Computed values

HSEsol predicts that the (10-10) surface of Cu11Al (space group P-62m) (7.6 Å film) (remark: doubtful: it includes the strain energy of another functional's geometry) has a surface energy σ of 1.79 J/m².
HSE12 predicts that the (001) surface of SrCoGe2O6 (space group C2/c) (7.9 Å film) has an ionisation energy of 7.11 eV.
HSE06 gives CoFePdNi (space group P2/m) a magnetic moment of 1.59 μB/atom. When Fe0.25Co0.25Ni0.25Pd0.25 (alloy, Fm-3m) is measured, the saturation moment per atom is 1.458 μB (50 K, isothermal magnetization curve).
HSE06 predicts that a neutral Mo-site vacancy (next to 5 Se and 1 Te) in TaMo3Se7Te (space group Cm) (24 atoms per supercell) has an average DOS within approximately ±0.4 eV of the Fermi level of 0.275 states/eV per atom.
HSE06 predicts that a free-standing 2D crystal of Li2IrCl6 (space group R-3) (2L) has an ionisation energy of 7.91 eV.
LDA gives a neutral Te-on-Bi antisite (site 1 of 2) in InBi4Te7 (space group P-3m1) (36-atom cell, from the pure elements) (remark: doubtful: it includes the strain energy of another functional's geometry) a formation enthalpy of 0.75 eV.
HSE06 gives the (11-20) surface of wurtzite MnTe (space group P63mc) (4.4 Å film) (remark: not the ground state) a computed E_gap of 2.47 eV. Experiment gives MnTe (P63mc) a band gap of 2.4 eV (film, UV-Vis absorption).
PBEsol predicts that Al substituting for Ti (6-fold site) in Ti3C2Si (space group P63/mmc) (1 in 24) has an average DOS within approximately ±0.4 eV of the Fermi level of 0.296 states/eV per atom.
PBEsol gives the (100) face of La2Ru2Al (space group Immm) (8.0 Å thick layer) a surface energy σ of 1.20 J/m².
PET-MAD-S 1.6 (machine-learned potential) gives neutral N on the C site in Hf2CN (space group R3m) (supercell size: 28 atoms, reference: pure elements) a formation enthalpy of -2.08 eV.
PBEsol predicts that CdSnHg2Se4 (space group Pmn2_1) has an effective mass of electrons of 0.33 m₀.
HSE06 predicts that As replacing Mg in MgC2 (space group P4_2/mnm) (site fraction 1/16) (remark: doubtful: the cell's symmetry or starting geometry may have kept it from a lower structure) has an average distance from the dopant site to its 2 nearest neighbors of 2.233 Å.
rVV10 gives Pd2Se3S (space group P-3m1) a V/N of 20.4 Å³/atom.
PBEsol gives Ba2Cu2Cr2TeS5 (space group Pm) a magnetic moment of 0.50 μB/atom.
MS-PBEl gives AmSb (space group R-3m) an average DOS within approximately ±0.4 eV of the Fermi level of 2.348 states/eV per atom and a max. atomic spin moment m_s of 6.488 μB.
SevenNet-l3i5 (machine-learned potential) predicts that a neutral Y-site vacancy in MgLa2YCo (space group P4/mmm) (supercell size: 30 atoms, reference: pure elements) has a formation enthalpy of 1.44 eV.
PBEsol gives Li replacing Ga in Fe6GaSi (space group P4/mmm) (site fraction 1/4) an average DOS within approximately ±0.4 eV of the Fermi level of 0.989 states/eV per atom, an electron spin polarization in an energy window around E_F of -4.80 %, a net spin magnetization integrated over the cell of 43.69 μB and a max. atomic spin moment m_s of 2.473 μB.
CHGNet 0.3.0 (machine-learned potential) gives the (10-10) surface of TiCrAs (space group P-62m) (22.7 Å film) a surface energy σ of 1.05 J/m².
r2SCAN gives a neutral Ga-site vacancy (site 1 of 3) in InGa5AsSb5 (space group P2) (24 atoms per supercell) a computed energy of the lowest unoccupied state relative to the highest occupied state of 0.000 eV.
PET-OMAD-S (machine-learned potential) predicts that Cu10Al3ZnGa2 (space group Amm2) (remark: doubtful: it relaxed to a cell whose proportions differ from the given one's by over 8%) has a Γ-point frequency of the computational cell's topmost phonon branch of 363.6 1/cm.
r2SCAN predicts that P substituting for S (site 5 of 5) in HgZn5S5Se (space group P3m1) (1 in 20) has a substitution energy E_sub of 2.48 eV.
HSE06 predicts that Pb6CdSnS8 (space group P2/m) has a computed widest band gap in the vicinity of the Fermi level of 0.512 eV and a computed energy of the lowest unoccupied state relative to the highest occupied state of 0.512 eV.
HSE06 gives ZrSeH2 (space group R3m) a computed E_gap of 0.89 eV.
LDA gives the (001) face of ZrTiN2 (space group I4_1/amd) (4.4 Å thick layer) an average DOS within approximately ±0.2 eV of the Fermi level of 0.566 states/eV per atom.
B1WC predicts that InGa3Al4Sb8 (space group C2) has a computed E_gap of 1.03 eV.
rMS-RPBEl predicts that AlB2-type MgB2 (space group P6/mmm) (remark: doubtful: it includes the strain energy of another functional's geometry) has an enthalpy of formation of -0.13 eV/atom. Experimentally, it has a formation enthalpy of -13.3 kcal/mol (298 K).
r²SCAN-L predicts that a neutral H interstitial in CaRh6As4 (space group P-6m2) (33 atoms per supercell) has an average DOS within approximately ±0.4 eV of the Fermi level of 0.467 states/eV per atom.
PBEsol predicts that the (100) face of CaAu2GaAl (space group P4/nmm) (4.3 Å thick layer) (remark: doubtful) has an average DOS within approximately ±0.2 eV of the Fermi level of 0.440 states/eV per atom.
PBEsol predicts that S substituting for Se in Ni3Bi2Se2 (space group I213) (1 in 8) has a substitution energy E_sub of -0.37 eV.
HSE06 gives a neutral Ge self-interstitial in HfTi2GeO8 (space group Pm) (supercell size: 24 atoms, reference: pure elements) (remark: doubtful: it includes the strain energy of another functional's geometry) a formation enthalpy of 2.30 eV.
HSE06 gives MgCu2 (space group P6_3/mmc) an average DOS within approximately ±0.4 eV of the Fermi level of 0.287 states/eV per atom.
PBEsol predicts that the (100) face of In3GaP4 (space group I-42m) (8.7 Å thick layer) has a computed minimum direct band gap of 1.071 eV. Experiment gives In0.75Ga0.25P (P63mc) a band gap of 1.6 eV (nanostructure, 10 K, photoluminescence assigned to band-to-band emission).